Computed values

compound & space group & theory & remark & formation energy [eV/atom] & experimental value \\
\hline
Mg6La4CuAg & Fmm2 & DFT-r2SCAN & - & -0.10 & - \\
HfSc2S4 & No. 65 & SG4 & - & -1.85 & - \\
RuCu3Sc4 & No. 229 & DFT-PBEsol & - & -0.34 & - \\
PtTi2Si2 & No. 127 & DFT-r2SCAN & - & -0.95 & - \\
RhTi2 & No. 227 & DFT-PBEsol & - & -0.04 & - \\
Al4TaZr & No. 216 & DFT-r2SCAN & - & -0.42 & - \\
GaZn3Mn4Ge4 & No. 38 & DFT-PBEsol & - & -0.10 & - \\
Rb2Mg2H4ClF & I4/mmm & PBEsol+D3(BJ)-ATM & - & -1.06 & - \\
Hf3SeS4Te & P1 & r2SCAN+D3(BJ) & - & -1.67 & - \\
YTlSSe & P-6m2 & DFT-PBEsol & - & -1.44 & - \\
Li2WOF5 & Cm & vdW-DF2 & doubtful: it includes the strain energy of another functional's geometry & -2.96 & - \\
Bi2Mg2S4BrCl & No. 8 & vdW-DF3-opt1 & - & -1.18 & - \\
Pt5ZnAl2 & Cmmm & DFT-PBEsol & - & -0.80 & - \\
In2Na2TeSe3 & No. 5 & DFT (LDA) & doubtful: it includes the strain energy of another functional's geometry & -0.69 & - \\
AgCu & P63/mmc & vdW-DF3-opt2 & doubtful: it includes the strain energy of another functional's geometry & 0.35 & - \\
InBiSb2Te6 & No. 8 & r2SCAN+D3(BJ) & - & -0.23 & - \\
Hf5FeS6 & P-31m & rSCAN & not the ground state; doubtful: it includes the strain energy of another functional's geometry & -1.37 & - \\
PtSnTi2Se8 & No. 10 & optB86b-vdW & doubtful: it includes the strain energy of another functional's geometry & -0.68 & - \\
MgV2O6 (magnesium metavanadate) & No. 38 & r2SCAN+D3(BJ) & - & -2.58 & MgV2O6 (C2/m): formation enthalpy = -2200 kJ/mol, or -2.534 eV/atom (298 K, Kubaschewski's thermochemical tables) \\
ordered Zr2As0.75P0.25 & No. 107 & DFT (LDA) & doubtful: it includes the strain energy of another functional's geometry & -0.99 & - \\
ZnSbAs & No. 156 & PET-OMAD-S (machine-learned potential) & - & 0.05 & - \\
NiCu2SiS3Te & No. 8 & r2SCAN+rVV10 & - & -0.44 & - \\
MgIn2S4 & I-42m & DFT-PBEsol & - & -0.81 & - \\
Pt6NbTi & No. 123 & DFT-HSE06 & - & -0.82 & - \\
GaIn3P3Sb & No. 25 & DFT (LDA) & doubtful: it includes the strain energy of another functional's geometry & -0.17 & - \\
AlRu3NbTi & No. 38 & DFT-HSE06 & - & -0.90 & - \\
Ga3BN2P2 & No. 115 & DFT-PBEsol & - & -0.34 & - \\
In4La4SeS & No. 12 & SevenNet-l3i5 (machine-learned potential) & - & -1.07 & - \\
Pb2BeS3 & Immm & MACE-MPA-0 (machine-learned potential) & - & -0.35 & - \\
ordered MgSb1.5As0.5 & No. 5 & DFT-HSE06 & - & -0.29 & - \\
RhIrW2 & No. 65 & OFR2 & - & -0.23 & - \\
Ga4Ni2Y & No. 139 & DFT-r2SCAN & - & -0.34 & - \\